Relaxed structures from a DFT study of cubic ZnS (F-43m) with Ga on 1.56% of the Zn sites (4.0×10²⁰ cm⁻³); periodic array of neutral dopants, at the undoped r2SCAN lattice

They can include metastable forms, forms that only their symmetry keeps from distorting, and reference structures, such as a clean host or a free molecule. Many lattices were held, and may come from another functional.

A doped cell (1 Ga, 64 S and 63 Zn atoms, net moment 0.9 μB), relaxed in r2SCAN on the undoped crystal's lattice:
128
Lattice="0 10.7802 10.7802 10.7802 0 10.7802 10.7802 10.7802 0" pbc="T T T"
Ga 0 0 0
S 1.417 1.417 1.417
S 4.054 4.054 1.351
S 6.726 6.726 1.351
S 9.363 9.363 1.417
Zn 5.393 2.696 2.696
Zn 2.696 5.393 2.696
Zn 8.084 5.387 2.696
Zn 5.387 8.084 2.696
S 6.737 4.043 4.043
S 4.043 6.737 4.043
S 12.129 9.431 4.044
S 9.431 12.129 4.044
S 4.054 1.351 4.054
S 1.351 4.054 4.054
S 9.429 6.726 4.054
S 6.726 9.429 4.054
Zn 2.696 2.696 5.393
Zn 8.084 2.696 5.387
Zn 5.39 5.39 5.39
Zn 2.696 8.084 5.387
Zn 8.084 8.084 5.393
Zn 13.477 8.084 5.393
Zn 10.78 10.78 5.391
Zn 8.084 13.477 5.393
S 6.726 1.351 6.726
S 4.043 4.043 6.737
S 9.429 4.054 6.726
S 1.351 6.726 6.726
S 6.737 6.737 6.737
S 12.129 6.739 6.739
S 4.054 9.429 6.726
S 9.433 9.433 6.737
S 14.821 9.431 6.739
S 6.739 12.129 6.739
S 12.128 12.128 6.737
S 9.431 14.821 6.739
Zn 5.387 2.696 8.084
Zn 2.696 5.387 8.084
Zn 8.084 5.393 8.084
Zn 13.477 5.393 8.084
Zn 5.393 8.084 8.084
Zn 10.78 8.085 8.085
Zn 16.168 8.084 8.084
Zn 8.085 10.78 8.085
Zn 13.475 10.781 8.085
Zn 5.393 13.477 8.084
Zn 10.781 13.475 8.085
Zn 8.084 16.168 8.084
S 9.363 1.417 9.363
S 12.129 4.044 9.431
S 6.726 4.054 9.429
S 4.054 6.726 9.429
S 9.433 6.737 9.433
S 14.821 6.739 9.431
S 1.417 9.363 9.363
S 6.737 9.433 9.433
S 12.128 9.433 9.433
S 17.517 9.431 9.431
S 4.044 12.129 9.431
S 9.433 12.128 9.433
S 14.823 12.128 9.433
S 6.739 14.821 9.431
S 12.128 14.823 9.433
S 9.431 17.517 9.431
Zn 10.78 5.391 10.78
Zn 8.085 8.085 10.78
Zn 13.475 8.085 10.781
Zn 5.391 10.78 10.78
Zn 10.78 10.78 10.78
Zn 16.169 10.78 10.78
Zn 8.085 13.475 10.781
Zn 13.475 13.475 10.78
Zn 18.841 13.499 10.785
Zn 10.78 16.169 10.78
Zn 16.17 16.17 10.785
Zn 13.499 18.841 10.785
S 9.431 4.044 12.129
S 6.739 6.739 12.129
S 12.128 6.737 12.128
S 4.044 9.431 12.129
S 9.433 9.433 12.128
S 14.823 9.433 12.128
S 6.737 12.128 12.128
S 12.128 12.128 12.128
S 17.517 12.129 12.129
S 9.433 14.823 12.128
S 14.821 14.821 12.129
S 12.129 17.517 12.129
Zn 8.084 5.393 13.477
Zn 5.393 8.084 13.477
Zn 10.781 8.085 13.475
Zn 8.085 10.781 13.475
Zn 13.475 10.78 13.475
Zn 18.841 10.785 13.499
Zn 10.78 13.475 13.475
Zn 16.168 13.477 13.477
Zn 21.556 13.499 13.499
Zn 13.477 16.168 13.477
Zn 10.785 18.841 13.499
Zn 13.499 21.556 13.499
S 9.431 6.739 14.821
S 6.739 9.431 14.821
S 12.128 9.433 14.823
S 9.433 12.128 14.823
S 14.821 12.129 14.821
S 12.129 14.821 14.821
S 17.518 14.823 14.823
S 14.823 17.518 14.823
Zn 8.084 8.084 16.168
Zn 10.78 10.78 16.169
Zn 16.17 10.785 16.17
Zn 13.477 13.477 16.168
Zn 10.785 16.17 16.17
Zn 16.17 16.17 16.17
Zn 21.555 16.17 16.17
Zn 16.17 21.555 16.17
S 9.431 9.431 17.517
S 12.129 12.129 17.517
S 14.823 14.823 17.518
S 17.518 17.518 17.518
Zn 13.499 10.785 18.841
Zn 10.785 13.499 18.841
Zn 21.556 18.841 18.841
Zn 18.841 21.556 18.841
Zn 13.499 13.499 21.556
Zn 16.17 16.17 21.555
Zn 18.841 18.841 21.556
